| Crystal | Space group | System | Method | Remark | Result | experiment |
|---|---|---|---|---|---|---|
| Rh₂NiCu intermetallic | Cm | uniaxial strain ∥ [100]: +1.5% | DFT-LDA | - | longest Cu bond length in the first coordination shell 2.631 Å; avg. transverse strain εT -0.578 % | - |
| rock-salt YS | Fm-3m | - | r²SCAN | - | atomic volume 21.1 Å^3/atom | volume = 20.65 Å³/atom (diffraction) |
| zinc-blende GaSb | F-43m | +4.5% biaxial strain in the (001) plane | GGA-PBEsol | - | ΔE vs. the undeformed cell 26.14 meV/atom; average in-plane normal stress (+ tensile, − compressive) 3.197 GPa | - |
| CaPdCdGa2 | P4/nmm | - | MACE-MPA-0 (machine-learned potential) | - | incompressibility 52 GPa | - |
| WIr intermetallic | P4/mmm | - | PET-MAD-S 1.6 (machine-learned potential) | - | formation energy -0.25 eV atom⁻¹ | - |
| Zn₃SSeTe | P3m1 | - | Stillinger-Weber (force field) | - | isotropic shear modulus μ (Hill approximation) 36.53 GPa; VRH Young's modulus 96.69 GPa; stiffness matrix element C11 162.9 GPa; stiffness matrix element C12 77.23 GPa; stiffness matrix element C13 56.72 GPa; stiffness matrix element C33 126.4 GPa | - |
| molybdenum telluride (MoTe₂) | - | sheet, +0.8% in-plane biaxial strain | GGA-PBE | - | vacuum work function 4.48 eV | - |
| TiAl₂ intermetallic | Cmmm | - | LAK | - | computed electronic band gap 0.00 eV | - |
| LaFe3Si2 | P6/mmm | - | GGA-PBE | not the ground state; doubtful | lattice parameter c 3.647 Å; average distance from the Fe site to its 4 nearest neighbors 2.385 Å | - |
| ordered In₀.₂Ga₀.₄Al₀.₄As | I4̄m2 | +3% (001) biaxial strain | GGA-PBEsol | - | atomic volume 24.5 Å^3/atom | - |
| In2Ga3AlSb6 | P3m1 | - | SevenNet-0+D3(BJ) (machine-learned potential) | - | lowest Γ-point phonon frequency excluding acoustic modes (imaginary reported as negative) 21.89 1/cm | - |
| ZrMg | P4/mmm | on the lattice of PdMg | PET-OMAD-S (machine-learned potential) | without LO-TO splitting | highest phonon wavenumber at q = 0 (without LO–TO splitting) 415 1/cm | - |
| yttrium niobium oxide (YNbO₄) | P4̄m2 | - | GGA-PBEsol | doubtful | mh* (harmonic average over directions) 1.340 mₑ | - |
| aluminum antimonide (AlSb) | F4̄3m | -4.5% biaxial strain parallel to (001), zero out-of-plane strain | DFT-LDA | doubtful: the k-points may have missed a band edge, or a crossing of bands | CBM effective mass 0.34 mₑ | unstrained AlSb (F-43m): electron mass = 0.3 m_e (mean value) |
| cobalt bromide (CoBr₂) | - | sheet | GGA-PBEsol | - | largest atomic spin magnetic moment 2.382 μ_B | - |
| Al4PSb3 | Pmm2 | -1% biaxial strain in the (001) plane | GGA-PBEsol | without LO-TO splitting | highest phonon wavenumber at q = 0 (without LO–TO splitting) 398 1/cm | - |
| indium gallium aluminum phosphide (In₂Ga₂Al₃P₇) | I4̄m2 | - | r²SCAN | - | atomic volume 21.8 Å^3/atom | - |
| cesium vanadium bromide (CsVBr₃) | P6₃/mmc | +1.5% (0001) biaxial strain | GGA-PBEsol | - | atomic volume 31.6 Å^3/atom | unstrained CsVBr3 (P63/mmc): volume = 31.36 Å³/atom (diffraction) |
| trirutile MgSb₂O₆ | - | +3% (001) biaxial strain | GGA-PBE | doubtful | static relative permittivity 12.1 | - |
| barium sodium sulfide (BaNa₂S₂) | P3̄m1 | in the unit cell of BaAg₂S₂ | GGA-PBE | - | mh* (harmonic average over directions) 0.967 mₑ | - |
| titanium vanadium niobium oxide (TiV₂NbO₈) | Pmmm | uniaxial strain ∥ [100]: -0.8% | GGA-PBE | - | total magnetic moment per atom 0.23 μB/atom | - |
| As2Se3 | - | sheet, +1.2% uniaxial strain in its plane, at right angles to a shortest lattice vector | GGA-PBE | - | computed minimum direct band gap 0.885 eV | - |
| platinum palladium silicide (PtPdSi) | F4̄3m | - | LAK | doubtful: it includes the strain energy of another functional's geometry | formation energy -0.66 eV atom⁻¹ | - |
| CoPd₃Cu₂Sn₆ intermetallic | P3̄m1 | uniaxial strain ∥ [0001]: -1% | GGA-PBE | - | computed electronic band gap 0.00 eV | - |
| ordered Sn₀.₅Si₀.₅O₂ | Cmmm | -1.2% (010) biaxial strain | RPBE | - | ΔE vs. the undeformed cell 6.298 meV/atom; average in-plane normal stress (+ tensile, − compressive) -8.239 GPa | - |
| Al₂InN₂As | P3m1 | - | PET-OMat-S (machine-learned potential) | - | isotropic shear modulus μ (Hill approximation) 51.02 GPa; VRH Young's modulus 131.6 GPa; stiffness matrix element C11 162.8 GPa; stiffness matrix element C12 71.40 GPa; stiffness matrix element C13 60.97 GPa; stiffness matrix element C33 234.1 GPa | - |
| beta-GaN | - | ε = +2.25% along [001], all other strain components zero | GGA-PBE | - | mh* (harmonic average over directions) 0.315 mₑ; ΔE vs. the undeformed cell 4.499 meV/atom; σ (uniaxial, tension positive) 5.563 GPa | unstrained GaN (zincblende, wurtzite): hole mass = 0.6 m_e (300 K) |
| hcp Al | - | - | r²SCAN | - | DOS within ~0.2 eV of EF 0.378 states/eV per atom | - |
| wurtzite InN | - | +3% biaxial strain parallel to (0001), zero out-of-plane strain | GFN1-xTB (tight binding) | without LO-TO splitting | highest phonon wavenumber at q = 0 (without LO–TO splitting) 404 1/cm | InN (F-43m): highest zone-centre phonon = 457 cm⁻¹ (film, Raman scattering) |
| tin zinc oxide (SnZnO₂) | - | sheet | r²SCAN | - | mean distance to the closest neighbouring atom 2.020 Å; thickness t measured between outermost atomic centres 4.328 Å; cell parameter a 3.279 Å; average distance from the O site to its 3 nearest neighbors 2.020 Å | - |
| AlGaNP | R3m | - | DFT-LDA | - | atomic volume 14.8 Å^3/atom | - |
| Zn3GeSSe2Te | - | sheet | HSE | - | computed electronic band gap 2.08 eV | - |